* otavite (cadmium carbonate): DFT-r2SCAN (remark: without LO-TO splitting) highest phonon wavenumber at q = 0 (without LO–TO splitting) 1405 cm⁻¹ [observed: highest zone-centre phonon 1393 cm⁻¹ (powder, Raman at ambient conditions)]
* orthorhombic NiRuW2 in Pmm2: SOGGA11 (remark: without LO-TO splitting) highest phonon wavenumber at q = 0 (without LO–TO splitting) 223 cm⁻¹
* orthorhombic PtAu2 in Immm: DFT-r2SCAN (remark: without LO-TO splitting) highest phonon wavenumber at q = 0 (without LO–TO splitting) 136 cm⁻¹
* wurtzite-derived Mg2SbN3 in Cmc21, -0.8% [001] uniaxial strain: DFT-r2SCAN (remark: without LO-TO splitting) highest phonon wavenumber at q = 0 (without LO–TO splitting) 750 cm⁻¹
* ZrNb2W3 in P4/mmm: DFT-PBEsol (remark: without LO-TO splitting) highest phonon wavenumber at q = 0 (without LO–TO splitting) 242 cm⁻¹
* 2H-tungsten disulfide in P63/mmc, [11-20], [0001] shear strain component = +2.25%: MACE-MPA-0+D3(BJ) (machine-learned potential) (remark: without LO-TO splitting) highest phonon wavenumber at q = 0 (without LO–TO splitting) 441 cm⁻¹ [observed: unstrained WS2 (P63/mmc): highest zone-centre phonon 438.3 cm⁻¹ (powder, 300 K, infrared reflectance)]
* hexagonal Cu3Ni2Sr in P6/mmm: PET-OMat-S (machine-learned potential) (remark: without LO-TO splitting) highest phonon wavenumber at q = 0 (without LO–TO splitting) 258 cm⁻¹
* Zr6Ta3Ir2Rh in Cmmm: DFT-r2SCAN (remark: without LO-TO splitting) highest phonon wavenumber at q = 0 (without LO–TO splitting) 215 cm⁻¹
* trigonal Al2GaAs3 in P3m1, ε_biax = +1.6% in the (11-20) plane: DFT-PBEsol (remark: without LO-TO splitting) highest phonon wavenumber at q = 0 (without LO–TO splitting) 358 cm⁻¹
* TiIr5P in P4/mmm: DFT-r2SCAN (remark: without LO-TO splitting) highest phonon wavenumber at q = 0 (without LO–TO splitting) 360 cm⁻¹
* CuSc2AsS2 in I-4m2: PET-OMAD-S (machine-learned potential) (remark: without LO-TO splitting) highest phonon wavenumber at q = 0 (without LO–TO splitting) 360 cm⁻¹
* AgAl7 in P4/mmm: EAM (force field) (remark: without LO-TO splitting) highest phonon wavenumber at q = 0 (without LO–TO splitting) 282 cm⁻¹
* tetragonal NiRuHfSi2 in I-4m2: DFT-PBEsol (remark: without LO-TO splitting) highest phonon wavenumber at q = 0 (without LO–TO splitting) 543 cm⁻¹
* rhombohedral Ca2SrTeO6 in R-3: MACE-MPA-0+D3(BJ) (machine-learned potential) (remark: without LO-TO splitting) highest phonon wavenumber at q = 0 (without LO–TO splitting) 686 cm⁻¹
* HfTi2C3 in P3m1: DFT-PBEsol (remark: without LO-TO splitting) highest phonon wavenumber at q = 0 (without LO–TO splitting) 720 cm⁻¹
* tetragonal Al4P2BiSb in P-4m2: DFT-r2SCAN (remark: without LO-TO splitting) highest phonon wavenumber at q = 0 (without LO–TO splitting) 414 cm⁻¹